| Crystal | Space group | Method | Result | experimental value |
|---|---|---|---|---|
| ordered BaPt3In0.5Al0.5 | No. 166 | DFT-r2SCAN | resistivity–mean free path product along the worst axis 167 ×10⁻¹⁶ Ω m² | - |
| YMg14Al | No. 38 | DFT-r2SCAN | nearest-neighbour bond length d(Mg–Al) 3.06 Å; nearest-neighbour spacing d(Mg–Mg) 3.07 Å; nearest-neighbour bond length d(Y–Al) 3.15 Å | - |
| SrPtAuAl5 | No. 44 | DFT-r2SCAN | nearest-neighbour bond length d(Pt–Al) 2.39 Å; nearest-neighbour bond length d(Au–Al) 2.46 Å; nearest-neighbour bond length d(Sr–Au) 3.29 Å | - |
| BaCuZnP2 | No. 12 | DFT-HSE06 | theoretical VBM–CBM gap 0.0 eV | - |
| Eu2H3I | No. 164 | DFT-r2SCAN | absolute local spin moment on Eu including SOC 6.64 μ_B; total spin mag. moment incl. SO coupling 13.96 μB per formula unit | - |
| Sr2LaSnSe5 | No. 36 | r²SCAN+rVV10 | mean atoms-in-molecules (AIM) charge on Sr 1.54 e; mean atoms-in-molecules (AIM) charge on La 1.82 e; mean atoms-in-molecules (AIM) charge on Sn 1.02 e; mean atoms-in-molecules (AIM) charge on Se -1.18 e | - |
| Sr2Pd3CuGe4 | No. 115 | DFT-r2SCAN | interband ε_2 at 3 eV 11; interband ε_2 at 5 eV 6.3 | - |
| AgAu5Zn2 | No. 55 | DFT-r2SCAN | resistivity–mean free path product along the worst axis 11.4 ×10⁻¹⁶ Ω m² | - |
| Ag3Sn | P-6m2 | DFT-r2SCAN | real permittivity ε′ at 633 nm -21; imaginary permittivity ε″ at 633 nm 9.2 | - |
| Ca2Rh5SiB2 | No. 127 | DFT-r2SCAN | reflectance at a wavelength of 450 nm 40 %; reflectance at a wavelength of 550 nm 46 %; reflectance at a wavelength of 633 nm 45 %; reflectance at a wavelength of 650 nm 45 % | - |
| ordered TlI0.2Br0.8 | No. 139 | r²SCAN+rVV10 | volume 37 Å^3/atom | - |
| C5H4NO3PSn | P21/c | r²SCAN+rVV10 | volume 12 Å^3/atom | volume 12.43 Å³/atom (110 K, diffraction) |